RbCuUS3 (Cmcm): calculated and measured properties

Volume. Calculations give 25.27 Å³/atom with r²SCAN. Experiment gives 24.64 Å³/atom (153 K, diffraction).